First-principles data

[vdW-DF3-opt1] Cl4I2TeTl2 in No. 87: softest optical mode frequency at q = 0 (negative if unstable) = 24.69 cm⁻¹
[PET-OMat-S (machine-learned potential)] Au3NbZn2 in No. 123: elastic stiffness c44 = 56.66 GPa, VRH Poisson's ratio = 0.374, longitudinal sound speed in the polycrystalline material = 3.583 km s⁻¹, S-wave velocity of the polycrystalline material = 1.608 km s⁻¹, Debye temperature derived from elastic moduli = 211.2 K
[PET-OMat-S (machine-learned potential)] IrMg2Pt9 in No. 123: enthalpy of formation = -0.36 eV per atom
[r²SCAN] FeF3 in Pm-3m, spins parallel: magnetic moment per atom = 1.25 μB/atom
[PBEsol+DMFT] Co12TaTi3 in No. 71: largest paramagnetic-state d-shell local moment at long times = 0.558 Bohr magnetons, maximum equal-time d-shell moment = 1.621 Bohr magnetons, mass enhancement factor = 1.840
[HSE] Br4Cl2CsLiTe in No. 5, under 8 GPa: mass per unit volume = 4.770 g/cm³, average nearest-neighbour interatomic distance = 2.570 Å, minimum first-shell coordination distance d_min of Cs = 3.081 Å, longest Cs–neighbour distance in the first coordination sphere = 3.337 Å, ΔV/V_0 = -32.30 %
[mTASK] Bi2O8Sr3 in No. 166: hole effective mass (harmonic mean over directions) = 1.290 m0
[WC] Al4As3In2N3 in No. 156: density of states within about 0.4 eV of the Fermi energy = 0.095 states/eV per atom
[GGA-PBEsol] PrSbSc in No. 139: density of states within about 0.2 eV of the Fermi energy = 3.061 states/eV per atom, spin polarization near E_F = 79.16 %, maximum local spin moment = 2.480 Bohr magnetons
[r²SCAN+D3(BJ)] C6Cl4O2 in No. 14, under 1.5 GPa (remark: without LO-TO splitting): highest-frequency Γ mode without LO–TO splitting = 1716 cm⁻¹; vs experimental value: C6Cl4O2 (P21/c) at ambient pressure: highest zone-centre phonon = 1690 cm⁻¹ (powder, FTIR absorption)
[GGA-PBEsol] HfO8V3 in No. 12: density of states within about 0.4 eV of the Fermi energy = 0.538 states/eV per atom, spin polarization near E_F = 87.86 %, maximum local spin moment = 1.031 Bohr magnetons
[SCAN0] AsGe2Mg2P3 in No. 5: calculated minimum direct energy gap = 2.799 eV
[PET-OMAD-S (machine-learned potential)] CoOP in No. 198 (remark: without LO-TO splitting): highest-frequency Γ mode without LO–TO splitting = 672 cm⁻¹
[HSE] Pb6S5Se in No. 12, +1.6% strain along [100], no Poisson relaxation: average nearest-neighbour interatomic distance = 2.989 Å, minimum first-shell coordination distance d_min of Se = 3.055 Å, longest Se–neighbour distance in the first coordination sphere = 3.089 Å
[PBEsol+SOC] Al4Co2Sc3 in No. 174, ↑↓↑↓ spin stacking of (0001) planes: magnetic moment per atom = 0.06 μB/atom
[SevenNet-0 (machine-learned potential)] FePtGa2 in P4/mmm: enthalpy of formation = -0.34 eV per atom